DFT results

Calculations on the neutral S vacancy (site 4 of 6) in PbCd<sub>5</sub>S<sub>6</sub> [Pm, #6] (24 atoms per supercell) with r²SCAN yield a mean outward shift of the defect site's first shell of neighbours of -0.193 Å and a largest shift of a host atom of 0.766 Å.
With r²SCAN, we obtain for CsVCl<sub>6</sub> [C2/m, #12] a volume of 31 Å³ per atom.
Calculations on a substitutional Sn impurity at the Sb site (site 2 of 4) in In<sub>2</sub>Al<sub>3</sub>PSb<sub>4</sub> [Imm2, #44] (1 out of 20) with LDA yield a computed gap between filled and empty levels of 0.000 eV.
With r²SCAN+D3(BJ)+SOC, we obtain for the (1 0 0) surface of Ba<sub>2</sub>AuSe [Cmcm, #63] (11.3 Å slab) a work function of 2.4 eV.
With PBEsol, we obtain for a (100) surface slab of BaAg<sub>2</sub>Ge<sub>2</sub> (thickness: approx. 9 Å) a lattice constant a of 4.562 Å, a lattice constant b of 10.63 Å, a mean distance to the nearest neighbour of 2.720 Å and a height between the outermost atoms of 7.064 Å.
With PBEsol, we obtain for the (1 0 0) surface of ordered AlP<sub>0.6</sub>As<sub>0.4</sub> [C2, #5] (13.2 Å slab) a surface energy of 1.5 J/m².
Calculations on KInS<sub>2</sub> [Pna2<sub>1</sub>, #33] with r²SCAN yield a volume of 29 Å³ per atom. Measurements on KInS2 (C2/c) find a volume of 27.91 Å³/atom (diffraction).
Calculations on a substitutional Sn impurity at the Ga site (9-fold site) in SrAu<sub>6</sub>Ga<sub>4</sub> [P-6m2, #187] (1 out of 12) with r²SCAN+SOC yield a density of states within about 0.4 eV of the Fermi level of 0.315 states/eV per atom.
With EAM (force field), we obtain for the (11-20) surface of NiAgCu<sub>2</sub> [R-3m, #166] (3.9 Å slab) a surface energy of 1.5 J/m².
Calculations on Ti<sub>2</sub>V<sub>6</sub>C<sub>4</sub>As<sub>3</sub>P [Cm, #8] with HSE06 (remark: doubtful: it includes the strain energy of another functional's geometry) yield a formation energy of -0.8 eV per atom.
With PET-OMAD-S (machine-learned potential), we obtain for CaPd<sub>2</sub>GeSi [I4mm, #107] a volume of 18 Å³ per atom.
With r²SCAN, we obtain for a neutral Co vacancy in VRuCoSi3 [R3m] (24-atom cell) a density of states within about 0.4 eV of the Fermi level of 0.522 states/eV per atom.